Computed values

formula  space group  case  theory  remark  result  observed
cubic Al1 Au1  P2₁3, #198  -  DFT-r2SCAN  -  density 11.24 g/cm³; energy above competing phases 98 meV/atom; cohesive energy 3.82 eV/atom; states at Fermi level 0.15 per eV per atom  Al1 Au1 (monoclinic B31, P21/m): density = 10.7 g/cm³
orthorhombic Ge1 Rh1 Sc1  Pnma, #62  -  DFT-r2SCAN  -  density 7.34 g/cm³; energy above competing phases -61 meV/atom; cohesive energy 5.50 eV/atom; states at Fermi level 0.34 per eV per atom  -
hexagonal Mo1 S14 V6  P6₃/m, #176  -  r2SCAN+D4  the magnetic order is undecided  magnetic moment 0.26 μB per atom  -
rhombohedral Al5 Mg1 Nb2 Zr2  R3̄m, #166  compare: mixture  PBEsol against the same mixture relaxed again  -  energy in PBEsol above the mixture of its competing phases 58 meV per atom  -
cubic Pd3 Sb4 Zr3  I4̄3d, #220  -  DFT-r2SCAN  -  formation energy -0.76 eV per atom  -
rhombohedral As3 K1 Sc4 Te2  R3̄m, #166  -  DFT-r2SCAN  -  bulk modulus 59 GPa  -
monoclinic O5 Sb1 V1  C2/c, #15  -  DFT-r2SCAN  -  formation energy -1.98 eV per atom  -
rhombohedral Ge3 O12 Te2(011̄2) surface  R3̄, #148  -  DFT-r2SCAN  -  surface energy 1.04 J/m²  -
monoclinic B1 Ba12 Ca7 Mo8 O48 Sr4  Cm, #8  -  DFT-HSE06  the magnetic order is undecided  largest atomic moment 0.23 μB; magnetisation 0.01 T  -
rhombohedral Mn1 O14 Ti1 V4  R3̄, #148  -  r2SCAN+U  -  largest atomic moment 2.52 μB; magnetisation 0.00 T; lead of parallel spins over the best other order -3.9 meV per magnetic atom  -
tetragonal H5 Na4 Rh1  I4/m, #87  -  r2SCAN+rVV10  -  magnetic moment 0.00 μB per atom  -
monoclinic Cu7 O8  C2/m, #12  -  r2SCAN+U+rVV10  -  density 6.02 g/cm³; energy above competing phases 71 meV/atom; states at Fermi level 0.13 per eV per atom  -
TlTbS2  R-3m  -  r2SCAN+rVV10  -  shear modulus 30 GPa; Young's modulus 76 GPa  -
orthorhombic Na5 Sb1 Se8 W1  Fdd2, #43  -  r2SCAN+rVV10  -  volume 27.6 Å³ per atom  -
tetragonal Cu1 P1 Se1 Si2 Zr2  P4/nmm, #129  -  DFT-r2SCAN  -  magnetic moment 0.00 μB per atom  -
Ta2Cu2In  P4/nmm  -  DFT-r2SCAN  -  formation energy 0.13 eV per atom  -
orthorhombic Al3 Ir3 Si2 W1  Cmmm, #65  -  DFT-r2SCAN  -  theoretical band gap 0.00 eV  -
monoclinic ordered In₀.₅Al₀.₅N  Cm, #8  Zr-for-Al substitution  a hydrogen-like model (on r2SCAN+rVV10's band mass)  a hydrogen-like estimate  Zr's donor level below the conduction-band bottom 0.03 eV; defect's deepest level, from the nearer band edge 0.03 eV  -
sillenite-type Bi₁₂SiO₂₀  -  -  DFT-r2SCAN  -  static permittivity that screens a point charge 42.9  -
rhombohedral K1 Lu1 O2  R3̄m, #166  -  an estimate of Ce³⁺'s light (PBEsol ΔSCF and a learned potential's force constants)  -  estimated Stokes shift of Ce³⁺ 0.19 eV; estimated width of each of Ce³⁺'s two emission bands at 300 K 189 meV  -
rhombohedral Mn3 O8 Pb2  R3̄m, #166  -  r2SCAN+U+rVV10  -  shear modulus 38 GPa; Young's modulus 95 GPa  -
trigonal Ag4 Au9 Ga2  P31m, #157  -  DFT-r2SCAN  -  density 15.04 g/cm³; energy above competing phases 74 meV/atom; cohesive energy 3.23 eV/atom; states at Fermi level 0.30 per eV per atom  -
rhombohedral ordered GaSe₀.₅S₀.₅  R3m, #160  -  HSE06+D3  -  theoretical least direct gap 2.19 eV; theoretical band gap with spin-orbit coupling 1.89 eV; density 4.67 g/cm³; energy above competing phases 11 meV/atom  -
hexagonal B2 U1  P6/mmm, #191  -  DFT-PBEsol  -  volume 10.7 Å³ per atom  volume = 11.28 Å³/atom (diffraction)